crystal; symmetry; functional; remark; volume [Å³ per atom]; observed
CuCd2GaS4; Cm; PBEsol; -; 21.3; -
Bi1 P6 Sb7 Se2; Cm, monoclinic; r2SCAN; doubtful: it relaxed to a cell whose proportions differ from the given one's by over 8%; 25.5; -
Al3 As4 Ga5 P4; P1̄, triclinic; PBEsol; -; 17.5; -
Ge1 Nb1; P2₁3, cubic; r2SCAN+SOC; -; 16.9; -
Sc3Pd2Al3Si; P-62m; r2SCAN+SOC; -; 17.5; -
monoclinic Lu2O3; C2/m; r2SCAN+D3(BJ)-ATM; -; 12.8; Lu2O3 (I213): volume 14.02 Å³/atom (diffraction)
Mo1 Nb2 W5; Immm, orthorhombic; OFR2; -; 16.1; -
Nb10Ge7; P-31m; PBEsol; -; 16.4; -
Cd6 La1 Y1; P4/mmm, tetragonal; GAM; -; 25.6; -
Al2 Hf1 Pd8; Immm, orthorhombic; r2SCAN; -; 15.4; -
Y2Pt2Sn; P4/mbm; r2SCAN+SOC; -; 21.9; -
Pt1 Ta8; Fmmm, orthorhombic; PET-MAD-S 1.6 (machine-learned potential); -; 17.6; -
Ir2 Rh1; P4/mmm, tetragonal; PBEsol; -; 13.9; -
Ce1 Fe2 Ge2; I4/mmm, tetragonal; PBEsol; -; 15.8; -
Al1 Dy1 O3; Pnma, orthorhombic; SevenNet-0 (machine-learned potential); -; 10.4; -
HfZr2NbN4; P4/mmm; PET-OMat-S (machine-learned potential); -; 11.8; -
Co2 Fe5; R3̄m, rhombohedral; PBEsol; -; 11.0; -
ZnSbTe2Cl; C2/m; HSE06; -; 29.6; -
As4 Be1 Sn2 Zn1; I4̄, tetragonal; PET-MAD-S 1.6 (machine-learned potential); -; 23.8; -
Nb2 S4 Se2 W1; Cm, monoclinic; rVV10; -; 20.8; -
Ca4 Se1 Sr2 Te5; C2/m, monoclinic; r2SCAN; -; 33.2; -
Nb4Mo2SiGe3; Amm2; r2SCAN; -; 16.0; -
As1 Co2 Fe2 P3 Pd4; Fmm2, orthorhombic; HSE06; -; 12.6; -
Al3 Ge2 La3 Ni1; P6̄2m, hexagonal; PBEsol; -; 21.5; -